With DFT-HSE06, we obtain for cubic Ni4ZnZr (space group F-43m) (at 2.5 GPa) a computed bandgap of 0.00 eV.
With HISS, we obtain for orthorhombic AlNiPtCo2Si (space group I212121) a computed bandgap of 0.00 eV.
With DFT-PBEsol, we obtain for rhombohedral ReBaF6 (space group R-3) a computed bandgap of 1.61 eV.
Calculations on cubic K2CsSb (-3% biaxial strain in the (001) plane, other dimensions held) with DFT-HSE06 yield a computed bandgap of 1.85 eV. Measurements on K2CsSb (cubic, AlCu2Mn type, Fm-3m) find a band gap of 1.0 eV (p-type).
With DFT (LDA), we obtain for orthorhombic GeSe (space group Pmmn) a computed bandgap of 0.24 eV. In experiments on GeSe (orthorhombic, Pnma), the band gap is 1.14 eV (single crystal).
Calculations on W5TaN6 (space group P3m1) with DFT-HSE06 yield a computed bandgap of 0.00 eV.
With DFT-HSE06, we obtain for orthorhombic CoGe2 (space group Cmce) (+1.5% biaxial strain in the (001) plane, other dimensions held) a computed bandgap of 0.00 eV. Experimentally, unstrained CoGe2 (phase not stated) has a band gap of 0 eV (metallic, no gap).
Calculations on trigonal Sn2GeSi (space group P3m1) (+1.5% biaxial strain in the (11-20) plane) with DFT-HSE06 yield a computed bandgap of 0.00 eV.